With PBEsol, we obtain for Re [P63/mmc] (under uniaxial strain of +2% in the [0001] direction) a lowest optical phonon at the zone centre (negative if imaginary) of 85.93 cm⁻¹. Calculations on WAsBr [P-6m2] with rev-vdW-DF2 yield a volume of 20 Å³/atom. With optB88-vdW, we obtain for SrPbSbI [R3m] a volume of 40 Å³/atom. Calculations on Mn3GeC [Pm-3m] with PBE yield a density of states within about 0.2 eV of the Fermi level of 0.681 states/eV per atom, a spin polarisation near the Fermi level of -35.62 % and a largest spin moment on one atom of 1.026 μB. With LDA, we obtain for TaGeC2 [P3m1] (P3m1 ordering, 25% unlike pairs) a density of states within about 0.4 eV of the Fermi level of 0.221 states/eV per atom and an energy relative to the P63mc order of -92.95 meV/atom. Calculations on ZnPbCs2Br6 [Pmm2] with LDA yield a hole mass (harmonic mean over directions) of 0.239 m_e. Calculations on FeSe [P63/mmc] (spins ferromagnetic) with MS2 yield a net moment of 0.2 μB/atom. With PBE+U, we obtain for Zn7Co2MnO10 [P3m1] a net moment of 0.2 μB/atom. With PBEsol, we obtain for Ta3NbC4 [Pmmm] a volume of 11 Å³/atom. Calculations on VGaS4 [Cmmm] with PBEsol yield a volume of 18 Å³/atom. Calculations on an isolated sheet of ordered GaSe0.5S0.5 (biaxially strained in plane by +1%) with PBE (remark: doubtful) yield an ionization energy of 5.9 eV. Calculations on Al4NiRhMo2 [R-3m] (pressurized to 12 GPa) with PBE yield a calculated band gap of 0.0 eV. With PBE, we obtain for NiPdPt2Si4 [Pm] (under uniaxial strain of +1% in the [001] direction) a lattice constant a of 5.497 Å, a lattice constant b of 3.527 Å, a lattice constant c of 6.015 Å, a density of 9.504 g/cm³, a mean distance to the nearest neighbour of 2.397 Å and a shortest distance from Ni to its first shell of neighbours of 2.367 Å. Calculations on ordered HgS0.5Se0.5 [P3m1] (under biaxial strain of -2% in the (0001) plane) with SevenNet-0 (machine-learned potential) (remark: without LO-TO splitting) yield a top optical phonon of 231 cm-1. With revPBE, we obtain for LuS [P63/mmc] (remark: doubtful: it includes the strain energy of another functional's geometry) an energy of formation of -1.6 eV/atom. Experiment gives LuS (Fm-3m) a formation enthalpy of -416.6 kJ/mol (powder, 298 K, Knudsen effusion mass spectrometry with Gibbs-Duhem integration). Calculations on InNa3 [I4/mmm] with r2SCAN yield a density of states within about 0.2 eV of the Fermi level of 0.516 states/eV per atom and a mean Fermi velocity of 6.040 10⁵ m/s. With PBEsol, we obtain for K2SrC2O6 [R-3m] an energy of formation of -2.1 eV/atom. With LDA, we obtain for ordered Sn0.5Si1.5GeC [Cm] (under biaxial strain of +1% in the (010) plane) a density of states within about 0.2 eV of the Fermi level of 0.254 states/eV per atom. Calculations on zinc-blende CuCl [F-43m] (+2% strain along [001], no Poisson relaxation) with GFN1-xTB (tight binding) yield a lowest optical phonon at the zone centre (negative if imaginary) of 210.5 cm⁻¹. With r2SCAN, we obtain for L12-ordered CuAu3 a lattice constant a of 4.013 Å, a density of 16.81 g/cm³, a mean distance to the nearest neighbour of 2.838 Å, a shortest distance from Cu to its first shell of neighbours of 2.838 Å and a longest distance from Cu to its first shell of neighbours of 2.838 Å. Measurements on CuAu3 (Pm-3m) find a = 3.965 Å (diffraction). With GFN1-xTB (tight binding), we obtain for WSSe [P-6m2] a volume of 18 Å³/atom. Calculations on C [Fmmm] (under uniaxial strain of +2% in the [100] direction) with LDA yield a volume of 9 Å³/atom. In experiments on unstrained C (Fmmm), the volume is 8.74 Å³/atom (diffraction). Calculations on Mg3ZnO4 [Pm-3m] (+1% uniaxial strain along [110], other dimensions held) with PBE yield an energy relative to the unstrained cell of 0.794 meV/atom and a uniaxial stress, positive in tension of 2.969 GPa. Calculations on hexagonal BiK3 [P63/mmc] with PET-OMAD-S (machine-learned potential) yield a bulk modulus of 11 GPa. Calculations on an isolated sheet of AlN with MACE-MPA-0 (machine-learned potential) yield a lowest optical phonon at the zone centre (negative if imaginary) of 333.5 cm⁻¹. With PBEsol, we obtain for Zn2Nb [Fd-3m] a density of 8.563 g/cm³, a mean distance to the nearest neighbour of 2.627 Å, a lattice constant a of 7.027 Å and a mean distance from the Nb site to its 16 nearest neighbours of 2.946 Å. With PBE+D3(BJ), we obtain for AgInCl4 [C2/m] a mean electron mass of 0.48 m_e. With PET-MAD-S 1.6 (machine-learned potential), we obtain for Zr3Si3N8 [P-6] a volume of 14 Å³/atom. With PBEsol, we obtain for ordered Si0.5Ge0.5 [I-4m2] an elastic constant C33 of 135.9 GPa and an elastic constant C44 of 67.90 GPa. With LDA, we obtain for MgSnS2 [P4mm] a volume of 23 Å³/atom. Calculations on CaGaSnH [P3m1] with r2SCAN yield a lowest optical phonon at the zone centre (negative if imaginary) of 126.3 cm⁻¹. Calculations on ordered In0.5Al0.5N [Pmn21] (+3% equibiaxial strain in (001), other strain components zero) with PET-MAD-S 1.6 (machine-learned potential) yield an energy relative to the unstrained cell of 28.99 meV/atom and a mean in-plane stress, positive in tension of 11.36 GPa.